Crystal; Space group; Theory; Remark; Result; expt.
Cu₂MnSn; Fm-3m, cubic; PBE; -; cell volume per atom 15.2 Å³/atom; volume 14.72 Å³/atom (diffraction)
NaAg3Te2; P-3m1; HSEsol; -; cell volume per atom 31.1 Å³/atom; -
CsRbCuSb; Ama2; r2SCAN+rVV10; -; formation energy -0.39 eV atom⁻¹; -
Ni3N; P6322; r2SCAN; -; calculated VBM–CBM gap 0.00 eV; -
Na₂PdTe₂; Immm, orthorhombic; r2SCAN+rVV10; -; calculated minimum vertical gap between the valence and conduction bands 0.84 eV; -
FeVO3; R32; r2SCAN+U; -; formation energy -2.09 eV atom⁻¹; -
Ba₂SF₂; P-3m1, trigonal; HSE06; -; formation energy -3.33 eV atom⁻¹; -
Li₁₇Cr₇O₂₄; C2, monoclinic; r2SCAN; the magnetic order is undecided; magnetization M 0.23 μB/atom; -
Ag₂ZnSnTe₄; I-42m, tetragonal; r2SCAN+rVV10; -; cell volume per atom 31.6 Å³/atom; -
TaMoN₂; Pmmn, orthorhombic; r2SCAN; -; "modulus of rigidity (G) 247 GPa; Young's modulus E 599 GPa"; -
BaSrPtH₆; C222₁, orthorhombic; r2SCAN; -; magnetization M 0.00 μB/atom; -
ZnB2O4; I-4; PBE; -; cell volume per atom 8.5 Å³/atom; -
half-Heusler TiPtGe; F-43m, cubic; mBJ; -; calculated mBJ band gap indirectness (E_dir − E_g) 0.79 eV; -
(PCl3)(POCl3); P-1; r2SCAN+rVV10; -; cell volume per atom 25.5 Å³/atom; -
RbClF2; P4/mmm; r2SCAN+rVV10; -; calculated minimum vertical gap between the valence and conduction bands 3.19 eV; -
CrSeI; F-43m, cubic; r2SCAN; -; cell volume per atom 27.8 Å³/atom; -